Calculated properties

Formula	Symmetry	Functional	Calculated band gap [eV]	measured
Al₅As₃Se₃	Pmc2₁	HSE	2.9	-
Br₂I₄LaY	C2	HSE	4.4	-
AgO₈Si₇Sr₂₄	Pm	r2SCAN+rVV10	0.5	-
BaGe₃HfO₉	P-6c2	r²SCAN	4.3	-
CaO₁₂W₂Y₄	C2/m	G0W0 with spin-orbit coupling	3.3	-
NaBaZrSbO6	R3	r²SCAN	4.1	-
O₁₂Pb₃Ti₄Zn	R3	G0W0 with spin-orbit coupling	3.8	-
chalcopyrite As₂CdSi	-	G0W0 with spin-orbit coupling	1.5	band gap = 1.55 eV (chalcopyrite, 298 K, direct)
Cu₃Hf₂Pt₂Sc₃Sn₅	C2	HSE	0.2	-
Ba₄Fe₆O₁₂Te	I-43m	r2SCAN+U+rVV10	2.4	-
ZnGa19Nb4PO40	P1	HSE	1.8	-
O₃₂PbTi₁₅	P-4m2	r²SCAN	2.6	-
Ac₂LaN₆V₂	C2/m	r²SCAN	0.0	-
AsGe	C2/c	HSE	1.8	AsGe (monoclinic layered, C2/m): band gap = 0.8 eV (single crystal, 77 K, scanning tunnelling spectroscopy)
Al₄Be₂Co	Cmcm	r²SCAN	0.0	-
InAlF4	C2/c	r²SCAN	2.8	-
KO₇P₂Rh	P2₁/c	HSE	3.7	-
Ir₂S₃Si	Pc	r2SCAN+rVV10	0.0	-
Mg₈O₁₁Zn₃	R-3m	HSE	5.1	-
Mo₁₈Nb₃S₄₇Tc₄	P3	HSE	0.9	-
Ba₃O₄Zn	R-3c	HSE	3.5	-
CrP₂S₆Zn	P2₁	r2SCAN+rVV10	0.7	-
TiTa2O7	Ima2	HSE	4.1	-
CaMgSi	Pnma	r²SCAN	0.2	band gap = 0.26 eV (photoemission)
Li9Ag3As4	I-42m	r2SCAN+rVV10	0.8	-
Mg₃O₆W	I4/mmm	HSE	1.4	-
FMgO₄SiY	C2/c	HSE	7.2	-
NaBiTi2O6	Pmc21	HSE	3.8	Na0.5Bi0.5TiO3 (alloy, R3c): optical gap = 3.03 eV (ceramic, direct-gap Tauc extrapolation, UV-visible Tauc plot)
BeN₂Si	P4₁2₁2	GW (G0W0 from r2SCAN)	7.3	-
BaGe₄O₉	C2	HSE	4.9	-
As₂MgO₆	P-31m	HSE	5.5	-
Ag₂₄Br₈PoS₇	P-1	r2SCANh	1.1	-